| Compound | Symmetry | Method | Remark | Result | measured |
|---|---|---|---|---|---|
| Cu2NiO3 | Pmmn | r2SCAN+U | - | theoretical least direct gap slope with log volume 0.04 eV; log moment slope with log volume 0.12; hydrostatic bulk modulus 116 GPa | - |
| chalcostibite CuSbS2 | Pnma | r2SCAN+rVV10 | - | theoretical least direct gap slope with log volume -3.25 eV; hydrostatic bulk modulus 55.1 GPa | bulk modulus 49 GPa (single crystal, synchrotron single-crystal XRD in neon) |
| AlOF (aluminium oxyfluoride) | P21/c | r2SCAN meta-GGA | - | theoretical least direct gap slope with log volume -5.53 eV; hydrostatic bulk modulus 103 GPa | - |
| TlFe(SO4)2 | R-3 | r2SCAN+U | - | theoretical least direct gap slope with log volume 3.11 eV; log moment slope with log volume 0.00; hydrostatic bulk modulus 27.4 GPa | - |
| RbTeS3 | P-1 | r2SCAN+rVV10 | - | theoretical least direct gap slope with log volume 2.42 eV; hydrostatic bulk modulus 12.1 GPa | - |
| Er3GaS6 | Cmc21 | r2SCAN meta-GGA | 4f levels left out | theoretical least direct gap slope with log volume 2.61 eV; hydrostatic bulk modulus 72.6 GPa | - |
| CaAl2I8 | C2/m | r2SCAN+rVV10 | - | theoretical least direct gap slope with log volume 2.96 eV; hydrostatic bulk modulus 8.2 GPa | - |
| BaSiP2 | C2/c | r2SCAN+rVV10 | - | theoretical least direct gap slope with log volume 0.36 eV; hydrostatic bulk modulus 60.0 GPa | - |